Ir3In3As4 (Im-3m) was studied in r2SCAN+rVV10, where its net magnetic moment μ equals 0.00 Bohr magnetons per atom.

Within r²SCAN, NaCa₃RuO₆ (R3̄c, no. 167) is found to have a shear modulus of 63 GPa and a Young's modulus (Y) of 159 GPa.

NaBiTiO₄ (P2₁/c, no. 14) was studied in r2SCAN+rVV10, without spin-orbit coupling, averaged at 300 K, over all directions, where its direction-averaged hole mass equals 2.71 m0.

rutile tin(IV) oxide (P4₂/mnm, no. 136) was studied in HSE, where its computed smallest direct band-gap energy Eg,dir equals 2.84 eV and its computed band gap including spin-orbit coupling equals 2.85 eV. In the lab, it shows a band gap of 3.7 eV (n-type) and a band gap of 3.6 eV (300 K, optical).

Within r2SCAN+D4, the (0001) facet of Ac₃Ge₂C₁₂ (P3̄m1, no. 164) is found to have a work function of 3.56 eV.

The (100) facet of A15 Mo₃Ge (Pm3̄n, no. 223) was studied in r²SCAN, where its surface energy per unit area equals 2.48 J/m^2.

Within r²SCAN, CaPoO3 (Pnma) is found to have a computed band gap of 3.73 eV.

Within r2SCAN+U, Ca₈Cr₇VO₃₂ (I222, no. 23) (remark: the magnetic order is undecided) is found to have a net magnetic moment μ of 0.02 Bohr magnetons per atom.

The (011) surface of RbScO2 (Pna21) was studied in r²SCAN, where its surface energy per unit area equals 0.88 J/m^2.

The (10-14) surface of LiScTe2 (R-3m) (slab: large) was studied in the study of adsorption in HSE06+D4 (starting from r2SCAN+rVV10's structures), where its energy of adsorption of CO from the D4-corrected HSE06 hybrid functional equals -0.74 eV.

Within r²SCAN, La₁₆CuIr₇O₄₈ (P1̄, no. 2) (remark: the magnetic order is undecided) is found to have a net magnetic moment μ of 0.00 Bohr magnetons per atom.

Na₃SbO (P1̄, no. 2) was studied in HSE, where its computed smallest direct band-gap energy Eg,dir equals 1.12 eV.